First-principles data

* Hg2Zn3Se5 (space group Cm), neutral Se vacancy (site 2 of 5), 30-atom cell: SG4 calculated largest eigenvalue gap in the neighborhood of the Fermi level 0.447 eV, calculated ε(lowest unoccupied) − ε(highest occupied) 0.447 eV
* SrPSe3 (space group P21/c), substitutional Te impurity at the Se site (site 2 of 3), 1 out of 24: RS-DDH calculated largest eigenvalue gap in the neighborhood of the Fermi level 3.496 eV, calculated ε(lowest unoccupied) − ε(highest occupied) 3.496 eV
* Ca2Al2Se5 (space group P-3m1), Zn substituting for Al, 1 in 8: HSE06+D3(BJ) calculated largest eigenvalue gap in the neighborhood of the Fermi level 1.832 eV, calculated ε(lowest unoccupied) − ε(highest occupied) 0.000 eV
* In4GaAl3Sb8 (space group Cm), substitutional Ge impurity at the Al site (site 3 of 3), 16.7% Ge substitution: hybrid DFT (HSE06) calculated largest eigenvalue gap in the neighborhood of the Fermi level 0.428 eV, calculated ε(lowest unoccupied) − ε(highest occupied) 0.000 eV
* ordered SrS0.25Se0.75 (space group P2/c), neutral Sr monovacancy (next to 2 S and 4 Se), supercell size: 32 atoms: hybrid DFT (HSE06) (remark: doubtful: the moment doesn't fit the electron count, so bands are partly filled on this k-mesh) calculated largest eigenvalue gap in the neighborhood of the Fermi level 2.963 eV, calculated ε(lowest unoccupied) − ε(highest occupied) 0.000 eV, net spin magnetic moment per cell 0.500 μ_B, maximum site-projected spin moment 0.281 μ_B
* LaNbO4 (space group I41/a), As substituting for Nb, 1 in 10: r²SCAN0 calculated largest eigenvalue gap in the neighborhood of the Fermi level 6.900 eV, calculated ε(lowest unoccupied) − ε(highest occupied) 6.900 eV [measured: LaNbO4 (C2/c): optical gap = 4.35 eV (from a fit that allows for excitons, at an unstated temperature, by diffuse reflectance, on a powder)]
* ordered In0.5Ga0.5N (space group Pm): DD-RSH-CAM calculated largest eigenvalue gap in the neighborhood of the Fermi level 1.411 eV, calculated ε(lowest unoccupied) − ε(highest occupied) 1.411 eV [measured: In0.5Ga0.5N (alloy, wurtzite, P63mc): band gap = 1.75 eV (film, 295 K, optical absorption)]
* Cs4In2S5 (space group P-1), Rb substituting for Cs (3-fold site), 1 in 16: hybrid DFT (HSE06) calculated largest eigenvalue gap in the neighborhood of the Fermi level 3.305 eV, calculated ε(lowest unoccupied) − ε(highest occupied) 3.305 eV
* wurtsalt ZnZrN2 (space group P3m1), substitutional Ge impurity at the N site (6-fold site), 1 out of 18: evGW@r²SCAN (remark: doubtful) calculated largest eigenvalue gap in the neighborhood of the Fermi level 0.977 eV
* beta-V2O5 (space group P21/m), K substituting for V (9-fold site), 1 in 8: DD-RSH-CAM (remark: doubtful) calculated largest eigenvalue gap in the neighborhood of the Fermi level 1.511 eV [measured: undoped V2O5 (orthorhombic layered (Pmmn)): optical gap = 2.38 eV (optical reflectance)]
* stannite MgCu2SnSe4: hybrid DFT (HSE06) (remark: doubtful) calculated largest eigenvalue gap in the neighborhood of the Fermi level 0.973 eV
* Ge2ZrTiO6 (space group R3m), substitutional Al impurity at the Ge site (site 2 of 2), 1 out of 6: hybrid DFT (HSE06) calculated largest eigenvalue gap in the neighborhood of the Fermi level 1.550 eV, calculated ε(lowest unoccupied) − ε(highest occupied) 1.550 eV, net spin magnetic moment per cell 1 μ_B, maximum site-projected spin moment 0.257 μ_B
* Ca2VN3 (space group Cmc21), C substituting for N (4-fold site), 1 in 18: DFT (LDA) (remark: doubtful) calculated largest eigenvalue gap in the neighborhood of the Fermi level 1.206 eV
* Si (space group P21/m), neutral Si vacancy (site 3 of 9), supercell size: 36 atoms: hybrid DFT (HSE06) (remark: doubtful: the cell, or its vacuum, may be too small for this result) calculated largest eigenvalue gap in the neighborhood of the Fermi level 1.178 eV, calculated ε(lowest unoccupied) − ε(highest occupied) 1.178 eV [measured: undoped Si (cubic, Fd-3m): band gap = 1.12 eV (298 K)]
* SrPO3F (space group P21/c): hybrid DFT (HSE06) calculated largest eigenvalue gap in the neighborhood of the Fermi level 7.433 eV, calculated ε(lowest unoccupied) − ε(highest occupied) 7.433 eV
* zinc-blende InP (space group F-43m), Hf substituting for In, 1 in 16: hybrid DFT (HSE06) (remark: doubtful: the moment doesn't fit the electron count, so bands are partly filled on this k-mesh) calculated largest eigenvalue gap in the neighborhood of the Fermi level 1.611 eV, calculated ε(lowest unoccupied) − ε(highest occupied) 0.000 eV, net spin magnetic moment per cell 0.750 μ_B, maximum site-projected spin moment 0.313 μ_B [measured: undoped InP (sphalerite, F-43m): band gap = 1.35 eV (at Γ)]
* Ga2Al4P3As3 (space group P3m1): DFT (LDA) calculated largest eigenvalue gap in the neighborhood of the Fermi level 1.097 eV, calculated ε(lowest unoccupied) − ε(highest occupied) 1.097 eV
* FeSeS (space group P213), neutral Se monovacancy, supercell size: 24 atoms: DFT (r2SCAN) calculated largest eigenvalue gap in the neighborhood of the Fermi level 0.447 eV, calculated ε(lowest unoccupied) − ε(highest occupied) 0.447 eV
* M-type LuTaO4 (space group C2/c), substitutional S impurity at the O site (3-fold site), 1 out of 16: DFT (LDA) calculated largest eigenvalue gap in the neighborhood of the Fermi level 2.963 eV, calculated ε(lowest unoccupied) − ε(highest occupied) 2.963 eV
* CuMoO4-III, substitutional As impurity at the Cu site, 1 out of 4: hybrid DFT (HSE06) (remark: not the ground state; doubtful) calculated largest eigenvalue gap in the neighborhood of the Fermi level 0.476 eV
* Y3CuSiS7 (space group P63), substitutional As impurity at the S site (site 2 of 3), 1 out of 14: hybrid DFT (HSE06) calculated largest eigenvalue gap in the neighborhood of the Fermi level 1.225 eV, calculated ε(lowest unoccupied) − ε(highest occupied) 0.660 eV, net spin magnetic moment per cell 1 μ_B, maximum site-projected spin moment 0.289 μ_B
* Mg3Zn5S5Se3 (space group P3m1), neutral Zn antisite on the Mg site (site 3 of 3), supercell size: 48 atoms: hybrid DFT (HSE06) calculated largest eigenvalue gap in the neighborhood of the Fermi level 2.623 eV, calculated ε(lowest unoccupied) − ε(highest occupied) 2.623 eV
* Hf3ZrS7Se (space group P3m1): DD-RSH-CAM calculated largest eigenvalue gap in the neighborhood of the Fermi level 1.357 eV, calculated ε(lowest unoccupied) − ε(highest occupied) 1.357 eV
* NaLi2LaBi2 (space group C2/m), neutral Bi monovacancy, supercell size: 24 atoms: DFT (PBEsol) (remark: doubtful: the moment doesn't fit the electron count, so bands are partly filled on this k-mesh) calculated largest eigenvalue gap in the neighborhood of the Fermi level 0.239 eV, calculated ε(lowest unoccupied) − ε(highest occupied) 0.000 eV
* cubic Mg3N2, substitutional Sr impurity at the Mg site, 1 out of 24: BEEF-vdW calculated largest eigenvalue gap in the neighborhood of the Fermi level 1.348 eV, calculated ε(lowest unoccupied) − ε(highest occupied) 1.348 eV [measured: undoped Mg3N2 (anti-bixbyite, Ia-3): band gap = 2.8 eV]
* K2HgGeSe4 (space group I-42m), substitutional I impurity at the Se site, 1 out of 16: DFT (r2SCAN) calculated largest eigenvalue gap in the neighborhood of the Fermi level 1.262 eV, calculated ε(lowest unoccupied) − ε(highest occupied) 0.000 eV
* BeCd3S4 (space group P-43m), substitutional Se impurity at the S site, 1 out of 16: hybrid DFT (HSE06) calculated largest eigenvalue gap in the neighborhood of the Fermi level 2.604 eV, calculated ε(lowest unoccupied) − ε(highest occupied) 2.604 eV
* CdZn5S6 (space group R3), neutral S interstitial, 24-atom cell: DFT (LDA) calculated largest eigenvalue gap in the neighborhood of the Fermi level 2.098 eV, calculated ε(lowest unoccupied) − ε(highest occupied) 2.098 eV
* SnS2 (space group I-42d), substitutional Sb impurity at the Sn site, 1 out of 10: hybrid DFT (HSE06) calculated largest eigenvalue gap in the neighborhood of the Fermi level 1.389 eV, calculated ε(lowest unoccupied) − ε(highest occupied) 0.940 eV, net spin magnetic moment per cell 1 μ_B, maximum site-projected spin moment 0.138 μ_B [measured: undoped SnS2 (phase not stated): band gap = 2.18 eV (bulk)]
* Ag2Bi2O2SSe (space group P4mm), P substituting for Se, 1 in 4: HSE06+D3(BJ) calculated largest eigenvalue gap in the neighborhood of the Fermi level 0.595 eV, calculated ε(lowest unoccupied) − ε(highest occupied) 0.000 eV, net spin magnetic moment per cell 1 μ_B, maximum site-projected spin moment 0.402 μ_B
* ordered Sn0.25Ge0.75Te (space group Pm), neutral Sn monovacancy, supercell size: 32 atoms: hybrid DFT (HSE06) calculated largest eigenvalue gap in the neighborhood of the Fermi level 0.693 eV, calculated ε(lowest unoccupied) − ε(highest occupied) 0.000 eV
* CdSiPAs (space group I212121): DFT (LDA) calculated largest eigenvalue gap in the neighborhood of the Fermi level 1.048 eV, calculated ε(lowest unoccupied) − ε(highest occupied) 1.048 eV